DFT results

cubic vacancy-ordered double perovskite Rb2TeI6 by revTPSS → formation energy -0.8 eV/atom
Ge3 Lu5 [P6_3/mcm] by DFT-PBEsol → formation energy -0.8 eV/atom [observed: formation enthalpy -744.8 kJ/mol, or -0.9649 eV/atom (298.15 K)]
ReSi [P213] by HSEsol → formation energy -0.4 eV/atom [observed: formation enthalpy -52.7 kJ/mol (cubic, 298 K, uncertainty 20.9 kJ/mol)]
vaesite (NiS2) by DFT-PBEsol → formation energy -0.4 eV/atom [observed: formation enthalpy -124.9 kJ/mol, or -0.4315 eV/atom (298 K)]
pyromorphite (Pb5(PO4)3Cl) by HSE06, corrected for spin-orbit coupling → formation energy -1.8 eV/atom
Ruddlesden-Popper Sr2TiO4 [I4/mmm] by r2SCAN+D4 → formation energy -3.4 eV/atom [observed: formation enthalpy -2287.4 kJ/mol, or -3.3868 eV/atom (298 K)]
Nb2CAs MAX phase by rev-vdW-DF2 → formation energy -0.7 eV/atom
Al1 Pd2 [Pnma] by vdW-DF2 → formation energy -0.8 eV/atom
body-centered cubic Ag3PO4 by r2SCAN+rVV10 → formation energy -1.2 eV/atom [observed: formation enthalpy -990 kJ/mol (cubic, 298 K)]
B3 BeSe by rev-vdW-DF2 → formation energy -0.8 eV/atom
jeppeite (K2Ti6O13) by SCAN → formation energy -3.2 eV/atom
Li2WO4 [R-3] by PBE+U → formation energy -2.4 eV/atom [observed: formation enthalpy -1603 kJ/mol]